DFT results

Pb2ZrTiO6 in I4mm, No. 107 | DFT (PBE) | volume: 14.1 Å³/atom
W4S3Se5 in P3m1, -1% biaxial strain in the (0001) plane | HSE06@PBE | computed band gap: 1.20 eV
AlB2 in P6/mmm, No. 191, biaxially strained by +2.25% in the (10-10) plane, cell otherwise fixed | DFT (PBEsol) (remark: without LO-TO splitting) | top optical phonon: 962 cm-1; vs expt.: unstrained AlB2 (hexagonal AlB2-type, P6/mmm): highest zone-centre phonon = 980 cm⁻¹ (Raman scattering)
GeSiC in Imm2, -1% biaxial strain in the (001) plane | DFT (PBEsol) | volume: 14.0 Å³/atom
CaCoSi2O6 pyroxene, ferromagnetic | PBEsol+U | net moment: 0.30 μB/atom
ScInN2 in P4/mmm, No. 123 | SevenNet-l3i5+D3(BJ) (machine-learned potential) (remark: without LO-TO splitting) | top optical phonon: 488 cm-1
GeBi2S2Te2, sheet | DFT (PBE) (remark: doubtful) | ionization energy: 5.32 eV
Ti3NbSi2C2 in Pmmm, No. 47, at 16 GPa | DFT (PBE) | density of states within about 0.2 eV of the Fermi level: 0.399 states/eV per atom
NaBiSn2O6 in P4mm, No. 99, at 3 GPa | DFT (LDA) | computed smallest direct gap: 2.064 eV
SnPtS2Se2, two-dimensional structure | RPBE | hole mass (harmonic mean over directions): 0.442 m_e
Li4TeO5 in P-1, No. 2 | PBE0@PBE | computed smallest direct gap: 5.602 eV
KBiO2 in P4mm | hybrid DFT (HSE06) | computed band gap: 1.64 eV
GaAlAs2 in P3m1 | GFN1-xTB (tight binding) | elastic constant C44: 24.15 GPa | Poisson's ratio (Hill average): 0.292 | Vickers hardness (empirical estimate): 4.460 GPa | longitudinal speed of sound in a polycrystal: 4.733 km/s | transverse speed of sound in a polycrystal: 2.566 km/s | elastic Debye temperature: 300.5 K
Sn3SiC4 in P-43m, No. 215 | DFT (PBE) | hole mass (harmonic mean over directions): 0.513 m_e | shear modulus (Hill average): 99.59 GPa | Young's modulus (Hill average): 242.4 GPa | elastic constant C11: 232.5 GPa | elastic constant C12: 97.98 GPa
CsKGe2Br6 in Pm | DFT (LDA) (remark: doubtful: it includes the strain energy of another functional's geometry) | energy of formation: -1.29 eV/atom
rock-salt ScBi | DFT (PBEsol) | density of states at the Fermi level: 0.190 states/eV per atom | mean Fermi velocity: 6.449 10⁵ m/s